Simulation summary

With GGA-PBEsol, we obtain for LiBGeO4 in I-4, tetragonal a lattice constant a of 4.510 Å, a lattice constant c of 6.899 Å, a density of 3.654 g/cm³, a mean distance to the nearest neighbour of 1.590 Å, a shortest distance from O to its first shell of neighbours of 1.475 Å and a longest distance from O to its first shell of neighbours of 1.475 Å. In the lab, it shows a = 4.508 Å (powder XRD).